DFT results

Crystal & Symmetry & System & Functional & Remark & EA [eV] & measured \\
\hline
monoclinic Mo$_2$S$_3$Se & C2/m & freestanding sheet, 3 layers & HSE06@PBE & doubtful & 3.66 & - \\
rock-salt NaBr & Fm-3m & (110) surface, 12.6 Å film & r2SCAN & - & 1.78 & NaBr (Fm-3m): electron affinity 0.4 eV (experimental parameter quoted from the review by Poole et al.) \\
rhombohedral SnGe$_3$I$_8$ & R$\bar{3}$m & freestanding sheet, 2 layers & PBE0@PBE & - & 3.27 & - \\
rhombohedral Mg$_5$S$_4$Se & R3m & (11$\bar{2}$0)-oriented surface, 6.0 Å film & PBE+D3 & - & 2.82 & - \\
Cd3Zn2S3Se2 & R3m & (11-20) surface, 6.1 Å film & r2SCAN+D3(BJ) & - & 3.82 & - \\
pyrite-type zinc diselenide & Pa$\bar{3}$ & (110)-oriented surface, 4.5 Å film & LDA & - & 4.59 & - \\
sanmartinite (zinc tungstate) & - & (010)-oriented surface, 5.8 Å film & PBEsol & - & 4.12 & - \\
Ga$_3$Se$_2$S & - & freestanding sheet & LDA & - & 3.78 & - \\
monoclinic SnSSe & P2$_1$/m & freestanding sheet, 2 layers & PBE+D3(BJ) & - & 5.24 & - \\
orthorhombic Ga$_3$AsP$_2$ & Cmc2$_1$ & (100)-oriented surface, 5.8 Å film & HSE06@PBE & - & 4.29 & - \\
monoclinic In$_3$GaAs$_4$ & Cm & (010)-oriented surface, 10.6 Å film & PBEsol & - & 4.17 & - \\
WSSe & P3m1 & sheet, 2 layers & PBE+D3(BJ) & doubtful & 4.62 & - \\